Computed values

With GGA-PBE, we obtain for ordered Cs0.5K0.5Cl0.5I0.5 (No. 160) a compression modulus of 11 GPa. Calculations on SnGeTiSiO8 (Imm2) with SevenNet-l3i5 (machine-learned potential) yield a compression modulus of 214 GPa. With MACE-MPA-0 (machine-learned potential), we obtain for Bi4SbO4Br (C2/m) a compression modulus of 67 GPa. Calculations on ordered CdS0.25Se0.25Te0.5 (No. 6) with SevenNet-0 (machine-learned potential) yield a compression modulus of 37 GPa. Calculations on Cd5 Ni5 Sr2 (No. 187) with SevenNet-l3i5 (machine-learned potential) yield a compression modulus of 62 GPa. With PET-OMAD-S+D3(BJ) (machine-learned potential), we obtain for Ba1 Hf1 S3 (No. 99) a compression modulus of 84 GPa. Calculations on Ga3 Ru5 (No. 65) with MACE-MPA-0 (machine-learned potential) yield a compression modulus of 241 GPa. Calculations on Li1 Zn1 (No. 221) with PET-OMat-S (machine-learned potential) yield a compression modulus of 35 GPa. Calculations on hexagonal WO3 (No. 191) with DFT-LDA yield a compression modulus of 195 GPa. In experiments on WO3 (P21/c), the bulk modulus is 27 GPa. Calculations on zinc-blende CdSe (F-43m) with GGA-PBEsol yield a compression modulus of 52 GPa. In the lab, CdSe (P63mc) shows a bulk modulus of 55 GPa. With MACE-MPA-0 (machine-learned potential), we obtain for Al2 Ga3 In1 N6 (No. 8) a compression modulus of 163 GPa. With DFT-LDA, we obtain for Ag1 I3 K2 (No. 164) a compression modulus of 25 GPa. Calculations on fcc Co with RPBE yield a compression modulus of 188 GPa. In the lab, Co (Fm-3m) shows a bulk modulus of 182 GPa (300 K). Calculations on FePd6Au (P4/mmm) with EAM (force field) yield a compression modulus of 189 GPa. Calculations on BiSbSTe2 (Cm) with PET-OMAD-S (machine-learned potential) yield a compression modulus of 29 GPa. With PET-OMat-S (machine-learned potential), we obtain for Ta3Si3C5 (Cm) a compression modulus of 220 GPa. With PET-OMAD-S (machine-learned potential), we obtain for ordered TiNbSi1.5Ge0.5 (No. 25) a compression modulus of 132 GPa. Calculations on ScGaO3 (R32) with GGA-PBEsol yield a compression modulus of 200 GPa. With PET-OMAD-S (machine-learned potential), we obtain for ordered Ta0.6Nb0.4N (No. 38) a compression modulus of 308 GPa. Calculations on rhombohedral Bi2Se3 (R-3m) with PBE+D3(BJ) yield a compression modulus of 39 GPa. Experiment gives it a bulk modulus of 53 GPa (rhombohedral tetradymite, 300 K, high-pressure powder XRD). With PET-OMat-S (machine-learned potential), we obtain for Fe2 Pd1 (No. 12) (remark: not the ground state; doubtful: it relaxed to a cell whose proportions differ from the given one's by over 8%) a compression modulus of 151 GPa. Calculations on HfZrNi6 (P-6m2) with PET-OMat-S (machine-learned potential) yield a compression modulus of 178 GPa. Calculations on Al1 In2 P3 (No. 156) (at the lattice parameters of In2AlAs3) with GGA-PBEsol yield a compression modulus of 43 GPa. Calculations on zincite (ZnO) with PBE+D4 yield a compression modulus of 137 GPa. As measured, it has a bulk modulus of 142.6 GPa (wurtzite, x-ray diffraction under pressure).